First-principles data

SevenNet-0 (machine-learned potential) run on cubic Mg2Si [Fm-3m] finished: shear modulus (Hill average) = 21.74 GPa, Young's modulus (Hill average) = 57.49 GPa, elastic constant C11 = 80.35 GPa, elastic constant C12 = 40.76 GPa, elastic constant C44 = 23.14 GPa, Poisson's ratio (Hill average) = 0.322 [experiment: shear modulus 47.6 GPa (Voigt average from measured stiffnesses), Young's modulus 120 GPa (antifluorite), C11 121 GPa, C12 22 GPa, C44 46.4 GPa (sound velocities), Poisson's ratio 0.18]
PBE+D3 run on wurtzite HgTe finished: shear modulus (Hill average) = 10.70 GPa, Young's modulus (Hill average) = 29.41 GPa, elastic constant C11 = 53.67 GPa, elastic constant C12 = 35.52 GPa, elastic constant C13 = 26.72 GPa, elastic constant C33 = 66.26 GPa [experiment: HgTe (F-43m): shear modulus 14.7 GPa, Young's modulus 39.4 GPa (290 K, Hill average from single-crystal stiffnesses)]
PBEsol run on α-Sn finished: shear modulus (Hill average) = 21.03 GPa, Young's modulus (Hill average) = 53.80 GPa, elastic constant C11 = 60.77 GPa, elastic constant C12 = 30.56 GPa, elastic constant C44 = 26.24 GPa, Poisson's ratio (Hill average) = 0.279 [experiment: C11 69 GPa (cubic, single crystal), C12 29 GPa (diamond), C44 36.2 GPa (gray tin, 300 K); Sn (I41/amd): shear modulus 20.8 GPa (polycrystal, rolled), Poisson's ratio 0.36; Sn (tetragonal, I41/amd): Young's modulus 49.9 GPa]
MACE-MPA-0 (machine-learned potential) run on rhombohedral Hg4SSeTe2 [R3m] finished: shear modulus (Hill average) = 14.42 GPa, Young's modulus (Hill average) = 38.45 GPa, elastic constant C11 = 62.24 GPa, elastic constant C12 = 29.34 GPa, elastic constant C13 = 23.28 GPa, elastic constant C33 = 68.86 GPa
PET-MAD-S 1.6 (machine-learned potential) run on monoclinic Ag3Cu3Sn2 [Pm] finished: shear modulus (Hill average) = 24.28 GPa, Young's modulus (Hill average) = 67.15 GPa
PET-OMat-S (machine-learned potential) run on hexagonal Cu6GaBi [P-6m2] finished: shear modulus (Hill average) = 28.11 GPa, Young's modulus (Hill average) = 77.08 GPa, elastic constant C11 = 117.0 GPa, elastic constant C12 = 79.48 GPa, elastic constant C13 = 89.84 GPa, elastic constant C33 = 160.6 GPa
PBE run on hexagonal CsBa2AsBr2 [P-6m2] finished: shear modulus (Hill average) = 9.96 GPa, Young's modulus (Hill average) = 25.55 GPa, elastic constant C11 = 33.73 GPa, elastic constant C12 = 15.66 GPa, elastic constant C13 = 9.91 GPa
SevenNet-0 (machine-learned potential) run on trigonal Ce2GdO3 [P-3m1] finished: shear modulus (Hill average) = 59.12 GPa, Young's modulus (Hill average) = 158.6 GPa, elastic constant C11 = 238.1 GPa, elastic constant C12 = 122.0 GPa, elastic constant C13 = 137.9 GPa, elastic constant C33 = 224.9 GPa
PET-OMat-S (machine-learned potential) run on cubic NaNi4Sb12 [Im-3] finished: shear modulus (Hill average) = 29.55 GPa, Young's modulus (Hill average) = 78.34 GPa, elastic constant C11 = 131.1 GPa, elastic constant C12 = 46.60 GPa, elastic constant C44 = 23.19 GPa, Poisson's ratio (Hill average) = 0.325
PET-OMat-S (machine-learned potential) run on Ti2ZrWSi4 [Pm] finished: shear modulus (Hill average) = 92.98 GPa, Young's modulus (Hill average) = 233.7 GPa
PET-OMat-S (machine-learned potential) run on monoclinic TaVW2 [P2/m] finished: shear modulus (Hill average) = 67.08 GPa, Young's modulus (Hill average) = 183.7 GPa, Poisson's ratio (Hill average) = 0.369, longitudinal speed of sound in a polycrystal = 4.558 km/s, transverse speed of sound in a polycrystal = 2.075 km/s, elastic Debye temperature = 276.5 K
MACE-MPA-0 (machine-learned potential) run on rhombohedral LiAgTaNbO6 [R3] finished: shear modulus (Hill average) = 49.56 GPa, Young's modulus (Hill average) = 127.9 GPa, elastic constant C11 = 180.5 GPa, elastic constant C12 = 61.76 GPa, elastic constant C13 = 63.07 GPa, elastic constant C33 = 179.4 GPa
PET-OMat-S (machine-learned potential) run on WMn [P4/mmm] finished: shear modulus (Hill average) = 44.44 GPa, Young's modulus (Hill average) = 125.5 GPa, elastic constant C11 = 251.5 GPa, elastic constant C12 = 234.0 GPa, elastic constant C13 = 227.0 GPa, elastic constant C33 = 265.4 GPa
MACE-MPA-0 (machine-learned potential) run on NbRuIrCo [Pmmm] finished: shear modulus (Hill average) = 126.4 GPa, Young's modulus (Hill average) = 329.6 GPa, Poisson's ratio (Hill average) = 0.304, longitudinal speed of sound in a polycrystal = 5.858 km/s, transverse speed of sound in a polycrystal = 3.108 km/s, elastic Debye temperature = 427.8 K
PET-OMat-S (machine-learned potential) run on monoclinic Ti3PtSi4 [Pm] finished: shear modulus (Hill average) = 53.52 GPa, Young's modulus (Hill average) = 142.3 GPa
GFN1-xTB (tight binding) run on hexagonal Ge3Sn [P-6m2] finished: shear modulus (Hill average) = 25.91 GPa, Young's modulus (Hill average) = 68.63 GPa, elastic constant C11 = 97.80 GPa, elastic constant C12 = 50.87 GPa, elastic constant C13 = 43.11 GPa, elastic constant C33 = 116.8 GPa